First-principles data

crystal & space group & system & measured & functional & remark & theoretical band gap Eg [eV] \\
\hline
Sr4Ru2O9 & No. 150 & - & - & DFT-HSE06 & - & 2.74 \\
DyHI2 & No. 194 & start: r²SCAN & - & GW (G0W0@r2SCAN) & 4f levels left out & 4.44 \\
Y2IrO6 & No. 14 & - & - & DFT-HSE06 & - & 1.80 \\
Zn2AuAlS4 & No. 121 & - & - & DD-RSH-CAM with spin-orbit coupling & - & 3.05 \\
Hg15Cd16CoO16Se16 & No. 1 & - & - & DFT-HSE06 & - & 0.30 \\
RbPt4Si4 & I4/m & - & - & DFT-r2SCAN & - & 0.00 \\
BaGd2Si3O10 & No. 11 & - & - & DFT-r2SCAN & - & 5.08 \\
Ca3Bi2Te6 & No. 166 & - & - & DFT-HSE06 & without spin-orbit coupling & 1.22 \\
spinel ZnSc2S4 & - & - & band gap 2.07 eV (powder, diffuse reflectance) & DD-r2SCANH with spin-orbit coupling & - & 1.82 \\
MgSn(BO3)2 & R-3 & - & - & DD-RSH-CAM with spin-orbit coupling & - & 7.93 \\
orthorhombic SrSnO3 & Pnma & - & band gap 4.1 eV & G0W0 with spin-orbit coupling & - & 4.21 \\
GdOF (gadolinium oxide fluoride) & No. 166 & - & - & DFT-HSE06 & - & 6.38 \\
fergusonite yttrium orthoniobate & No. 15 & - & band gap 4.1 eV & DFT-HSE06 & - & 5.24 \\
Ca3Ni6Ge2 & Im-3m & - & - & DFT-r2SCAN & - & 0.00 \\
MnCoP & No. 62 & - & - & DFT-r2SCAN & - & 0.00 \\
In4Se3S2 & No. 12 & - & - & DFT-HSE06 & - & 1.88 \\
HgZnSeS & No. 160 & - & - & DFT-HSE06 & - & 1.17 \\
SrCaAl4O8 & No. 4 & - & - & DFT-r2SCAN & - & 4.92 \\
LiGe2N3 & No. 36 & - & band gap 4.16 eV & DFT-HSE06 & - & 4.41 \\
wurtzite-derived Zn2PN3 & - & - & band gap 3.8 eV (powder, 295 K, diffuse reflectance) & DFT-HSE06 & - & 4.15 \\
TmAgW2O8 & No. 13 & - & - & an optimally tuned hybrid & 4f levels left out & 4.46 \\
Mg2SiSe4 & No. 62 & - & - & r2SCANh & - & 3.21 \\
Y2GaSn & P21/m & - & - & r2SCAN+rVV10 & - & 0.00 \\
Ni2ZrSn & No. 225 & - & band gap 0 eV (Heusler, a metal, no gap) & DFT-HSE06 & - & 0.00 \\